First-principles data

| Crystal | Symmetry | Functional | Result | experiment |
|---|---|---|---|---|
| silica | R32 | HSE06 hybrid DFT | calculated direct gap E_g^dir 7.48 eV | SiO2 (P42/mnm): optical gap = 8.75 eV (single crystal, 290 K, optical absorption threshold) |
| BaLaO9Si3Tl | Cc | HSE06 hybrid DFT | calculated direct gap E_g^dir 5.59 eV; calculated band-gap energy (incl. SOC) 5.26 eV | - |
| CaIMnN | Pmmn | HSE06 hybrid DFT | calculated direct gap E_g^dir 2.23 eV | - |
| As4Ga6O15 | P-1 | HSE06 hybrid DFT | calculated direct gap E_g^dir 5.04 eV | - |
| SrTe3 | P-421m | HSE06 hybrid DFT | calculated direct gap E_g^dir 1.50 eV | - |
| aluminum nitride | P6cc | HSEsol | calculated direct gap E_g^dir 4.59 eV; ρ 2.68 g/cm3; E_hull (compound itself excluded from the hull) 215 meV atom⁻¹ | AlN (F-43m): smallest direct gap = 5.93 eV (film, spectroscopic ellipsometry); AlN (point group 6mm, P63mc): density = 3.26 g/cm³ |
| Li2MgO24Sc4Si8 | C2/m | HSE06 hybrid DFT | calculated direct gap E_g^dir 6.58 eV | - |
| BeCs2GeTe4 | C2/c | HSE06 hybrid DFT | calculated direct gap E_g^dir 1.03 eV; calculated band-gap energy (incl. SOC) 0.93 eV | - |
| O6Pt3W | R-3 | HSE06 hybrid DFT | calculated direct gap E_g^dir 0.83 eV | - |
| ordered W0.5Mo0.5S2 | R3m | HSE06 hybrid DFT | calculated direct gap E_g^dir 1.91 eV | W0.5Mo0.5S2 (alloy, P63/mmc): smallest direct gap = 1.86 eV (300 K, A exciton transition energy, exciton binding not added) |
| InSb3O6 | Pbca | HSE06 hybrid DFT | calculated direct gap E_g^dir 2.54 eV | - |
| O9Pb3W2 | R-3c | r2SCANh | calculated direct gap E_g^dir 4.41 eV; ρ 9.33 g/cm3 | - |
| Ge4MgSe5 | R-3m | HSE06 hybrid DFT | calculated direct gap E_g^dir 0.54 eV | - |
| CdHgMg2S4 | Pmm2 | HSE06 hybrid DFT | calculated direct gap E_g^dir 2.53 eV | - |
| AlBe4Ir | F-43m | HSE06 hybrid DFT | calculated direct gap E_g^dir 1.42 eV; calculated band-gap energy (incl. SOC) 1.05 eV | - |
| CaAlBS4 | Ama2 | HSE06 hybrid DFT | calculated direct gap E_g^dir 4.14 eV | - |